Simulation summary

Compound  Symmetry  Case  Functional  Remark  Result  lab value
Sr2AlNbO6  Fm-3m  Cr substituting for Al, 1 in 4  PBEsol+DMFT  -  largest lasting moment of a d shell in the paramagnet 2.851 μB; largest instantaneous moment of a d shell 3.019 μB  -
ScHfTi6  Amm2  -  r²SCAN  -  energy of formation 0.0 eV per atom  -
Na3Sr3Sb2Bi  P-62m  (10-10) surface, 21.3 Å film  GGA-PBEsol  -  ionization potential 2.8 eV  -
Mg5Ag6Al  C2/m  neutral Mg antisite on the Ag site (next to 6 Ag, 2 Al and 6 Mg), simulation box of 24 atoms  r²SCAN  -  density of states within about 0.4 eV of the Fermi level 0.261 states/eV per atom  -
CaV2Ga4  I4/mmm  (101) slab, 12.1-Å-thick slab  rMS-RPBEl  -  density of states within about 0.2 eV of the Fermi level 0.652 states/eV per atom  -
Mg2Cd3S4Se  R3m  (11-20) slab, 6.2-Å-thick slab  LDA  -  electron affinity 3.8 eV  -
Sr2CaMgCu4P4  C2/m  -  HSE06  doubtful: it includes the strain energy of another functional's geometry  energy of formation -0.8 eV per atom  -
AuPb3  I-42m  -  r²SCAN  -  density of states within about 0.4 eV of the Fermi level 0.465 states/eV per atom  -
Ba2Y2Bi2S  I4/mmm  (100) slab, 12.9-Å-thick slab  BEEF-vdW  doubtful: it includes the strain energy of another functional's geometry  surface energy 0.6 J/m²  -
Ga2Al3N5  C2/m  substitutional S impurity at the N site (site 2 of 3), substituted fraction x = 1/20  HSE06  -  computed widest gap near the Fermi level 2.820 eV; computed gap between filled and empty levels 0.000 eV  Al0.6Ga0.4N (alloy, wurtzite, P63mc): band gap 4.72 eV (film, 295 K, optical transmission)
La6PSb5  C2/m  (010) surface, 20.3 Å film  HSE06  -  density of states within about 0.2 eV of the Fermi level 0.156 states/eV per atom  -
In8Al  I4/mmm  (100) surface, 10.1 Å film  GGA-PBEsol  doubtful  density of states within about 0.2 eV of the Fermi level 0.482 states/eV per atom  -
Ca2Pt3PdAl4  P-4m2  substitutional Ag impurity at the Pt site (4-fold site), substituted fraction x = 1/12  r²SCAN  -  substitution energy 2.1 eV  -
YScAuAg  F-43m  (110) slab, 9.8-Å-thick slab  r²SCAN  -  density of states within about 0.2 eV of the Fermi level 0.895 states/eV per atom  -
La3YNi8  Cm  neutral Ni vacancy (site 1 of 4), simulation box of 36 atoms  GGA-PBEsol  -  density of states within about 0.4 eV of the Fermi level 0.684 states/eV per atom  -
PdAu2Sn3  R-3c  -  WC  -  density of states within about 0.4 eV of the Fermi level 0.368 states/eV per atom  -
Rb2K4SbBi  P-6m2  substitutional Ba impurity at the Rb site (next to 3 Bi and 6 K), substituted fraction x = 1/6  r²SCAN  -  lattice constant a 6.285 Å; lattice constant c 10.93 Å; mean distance from the doped site to its 9 nearest neighbours 3.929 Å; change in volume per atom 0.143 %  -
AuCrTe2  R-3m  (11-20) slab, 3.9-Å-thick slab  AM05  -  net moment 0.8 μB per atom  -
Al5P4Sb  I-4  (100) surface, 4.4 Å film  GGA-PBEsol  -  surface energy 1.1 J/m²  -
CuInTe2  I-42d  substitutional Ni impurity at the Cu site, substituted fraction x = 1/10  r2SCAN+rVV10  -  net spin moment of the cell 1 μB; largest spin moment on one atom 0.784 μB  -
Ag2CdZn3Ga2S8  P1  -  HSE06  -  lattice constant a 6.443 Å; lattice constant b 6.721 Å; lattice constant c 7.957 Å  -
SnSe5  C2/m  sheet, 2 layers  TASK  -  computed smallest direct gap 1.469 eV  -
Mg8N4HF3  R-3m  -  r²SCAN  doubtful: the cell and its end members may not have kept one structure  energy of mixing from Mg2NF and Mg2NH in the Fd-3m structure 2.069 meV/atom  -
Hf4S7Se  Cm  sheet, 2 layers  r2SCAN+D3(BJ)  -  mean distance to the nearest neighbour 2.548 Å; height between the outermost atoms 9.017 Å; mean spacing of the layers 5.954 Å  -
La3Pd2NiSn3  P-62m  -  r2SCAN+rVV10  -  energy of formation -0.9 eV per atom  -
CsKCd2Sb2  P-3m1  -  PET-MAD-S 1.6 (machine-learned potential)  without LO-TO splitting  top optical phonon 162 cm⁻¹  -
ScInGaAlO6  R3  -  MS0  -  volume 10 Å³ per atom  -
CaZnSn  P63mc  (10-10) slab, 8.0-Å-thick slab  r²SCAN  -  surface energy 1.2 J/m²  -
MgV4GaC2  P-6m2  neutral C vacancy, 32-atom cell, from the pure elements  MACE-MPA-0 (machine-learned potential)  -  defect formation energy 2.5 eV  -
Y3Rh2PdIn3  P-62m  (10-10) slab, 6.5-Å-thick slab  r²SCAN  -  density of states within about 0.2 eV of the Fermi level 0.661 states/eV per atom  -
PH4Br  P4/nmm  sheet, 3 layers  MACE-MPA-0+D3(BJ) (machine-learned potential)  -  cleavage energy 1.0 J/m²  -
V3W3Cr2  Immm  -  GAM  doubtful: it includes the strain energy of another functional's geometry  energy of formation 0.0 eV per atom  -